Simulation summary

Compound; Space group; System; Method; Remark; Highest zone-center phonon [cm-1]; observed
Nb1 Se8 W3; Pmm2; -; GFN1-xTB (tight binding); without LO-TO splitting; 303; -
ZnSn3O4; I4mm; +2% uniaxial strain along [001]; PBE+D3(BJ); without LO-TO splitting; 554; -
In2 N4 Sc1 Y1; Pmm2; -; DFT-PBE; without LO-TO splitting; 559; -
marcasite-type FeSe₂; Pnnm; +3% strain along the [001] axis, no transverse cell relaxation; MACE-MPA-0 (machine-learned potential); without LO-TO splitting; 229; -
B2 MgSc; Pm-3m; -1% uniaxial strain along [110]; PET-MAD-S 1.6 (machine-learned potential); without LO-TO splitting; 279; -
As1 Cd1 I1 Sr1; Pmm2; -; DFT-PBEsol; without LO-TO splitting; 235; -
ordered In₁.₅Al₀.₅O₃; R3; -1.2% biaxial strain parallel to (0001); MACE-MPA-0 (machine-learned potential); without LO-TO splitting; 623; -
Co1 Cu1 Ni1; I4mm; -; SevenNet-l3i5 (machine-learned potential); without LO-TO splitting; 322; -
cubic diamond (C); -; -; DFT-r2SCAN; without LO-TO splitting; 1322; highest zone-centre phonon = 1332 cm⁻¹ (diamond, single crystal, Raman)
Ba1 O6 Sr1 V2; P4/mmm; -; PET-OMat-S (machine-learned potential); without LO-TO splitting; 496; -
Ge1 Si4 Sn1; P3m1; -; DFT-PBE; without LO-TO splitting; 457; -
Co6 Mo1 Ti1; P4/mmm; -; EAM (force field); without LO-TO splitting; 320; -
In1 P1; Pa3̄; constrained to the InAs lattice; DFT-PBEsol; without LO-TO splitting; 280; unstrained In1 P1 (zinc blende (B3), F-43m): highest zone-centre phonon = 306.9 cm⁻¹ (confocal micro-Raman)
Al2 Co1 Cu1; P4/mmm; -; PET-OMat-S (machine-learned potential); without LO-TO splitting; 354; -
Cd1 Hg1 Te3 Zn1; P3m1; -; SevenNet-0+D3(BJ) (machine-learned potential); without LO-TO splitting; 166; -
wurtzite AlN; P63mc; -1.5% biaxial strain in the (0001) plane; MACE-MPA-0 (machine-learned potential); without LO-TO splitting; 737; AlN (F-43m): highest zone-centre phonon = 646 cm⁻¹ (film, infrared spectroscopic ellipsometry)